DFT results

## Hf₂CSi (No. 59)
GGA-PBE results
DOS near EF (about ±0.2 eV): 0.269 states/eV per atom

## WMo3S8 (Imm2)
GFN1-xTB (tight binding) results
remark: doubtful: it relaxed to a cell whose proportions differ from the given one's by over 8%
computed minimum direct band gap: 1.249 eV

## rhombohedral perovskite AlBiO₃
GGA-PBEsol results
cell volume per atom: 11.0 Å³ per atom

## layered NiLiO₂ (No. 166), -0.75% (0001) biaxial strain
GGA-PBEsol results
remark: doubtful: the average over energy may be far from the value at the Fermi level itself, and can even change the other way
DOS near EF (about ±0.2 eV): 0.607 states/eV per atom

## PdCs₂I₆ (No. 225)
HSEsol results
computed minimum direct band gap: 0.492 eV

## Fe₃Y (No. 166), +1.5% [0001] uniaxial strain
DFT-LDA results
DOS near EF (about ±0.4 eV): 1.174 states/eV per atom
spin polarization near EF: -25.38 %

## Co₄FeO₅ (No. 2)
PBE+U results
cell volume per atom: 10.0 Å³ per atom

## Al₂O₃ (No. 160), +2.4% [0001] uniaxial strain
GGA-PBEsol results
harmonic average of the effective mass of holes over crystal directions: 0.761 m_e
strain energy Es: 5.647 meV atom⁻¹
axial stress under uniaxial loading (tensile positive): 8.454 GPa

## TaAlBa₂O₆ (No. 225)
GGA-PBEsol results
G_VRH: 104.6 GPa
Young's modulus (Voigt–Reuss–Hill average): 261.9 GPa
Voigt-Reuss-Hill Poisson ratio ν_VRH: 0.252
speed of sound (longitudinal, polycrystalline): 6.407 km/s
transverse acoustic velocity vT in polycrystalline form: 3.691 km/s

## Si7C3 (R3m), +0.75% biaxial strain in the (0001) plane
GFN1-xTB (tight binding) results
DOS near EF (about ±0.2 eV): 0.102 states/eV per atom
strain energy Es: 1.185 meV atom⁻¹
avg. in-plane stress (+ = tension): 1.768 GPa

## CsGeI₂Br (No. 123)
r²SCAN results
harmonic average of the effective mass of holes over crystal directions: 0.059 m_e

## GaAgPtMg (No. 216), pressurized to 8 GPa
GGA-PBEsol results
cell volume per atom: 15.0 Å³ per atom

## CoNiF₂Cl₂ (No. 65)
GGA-PBEsol results
cell volume per atom: 14.2 Å³ per atom

## AgCoSi₂ (No. 31)
GGA-PBEsol results
longest Ag bond length in the first coordination shell: 2.989 Å

## AlSc₃ (No. 194)
GGA-PBEsol results
cell volume per atom: 21.0 Å³ per atom

## Zr₂SnBaO₆ (No. 25), -1% (001) biaxial strain
PBE0@PBE results
computed Eg: 4.89 eV

## ordered ZnGa₁.₇₅Al₀.₂₅ (No. 38)
PET-OMat-S (machine-learned potential) results
remark: without LO-TO splitting
ω_max(Γ): 219 1/cm

## ordered Mg₀.₅Cd₀.₅Ga₂O₄ (No. 216), -1% (001) biaxial strain
GGA-PBE results
static relative permittivity: 11.3

## Ga₂NP (No. 156), -3% (0001) biaxial strain
r²SCAN+rVV10 results
D(EF): 0.103 states/eV per atom

## ZrS2 (P-3m1), -1% biaxial strain in the (0001) plane
PET-OMat-S+D3(BJ) (machine-learned potential) results
strain energy Es: 1.948 meV atom⁻¹
avg. in-plane stress (+ = tension): -1.474 GPa

## MnCrO₄ (No. 65), pressurized to 15 GPa
revPBE results
net magnetization: 0.15 μ_B/atom
expt.: Mn0.5Cr0.5O2 (alloy, orthorhombically distorted rutile, CaCl2 type, Pnnm) at ambient pressure: saturation moment per atom = 0.107 μB

## ordered Hf₀.₅Zr₀.₅VS₄ (No. 10), ISPIN = 1
PBE+D3(BJ) results
lattice parameter along the a axis: 5.889 Å
lattice parameter b: 3.377 Å
c: 11.19 Å
ρ_calc: 4.687 g/cm^3
mean NN distance: 2.404 Å

## Fe₂LuO₄ (No. 166), ferromagnetic order
HSEsol results
computed Eg: 0.00 eV
expt.: Fe2LuO4 (R-3m): optical gap = 0.5 eV (roughly, the onset of charge transfer from Fe²⁺ to Fe³⁺, at an unstated temperature, from optical transmittance, on a single crystal)

## CSi₄ (No. 5)
GFN1-xTB (tight binding) results
cell volume per atom: 16.9 Å³ per atom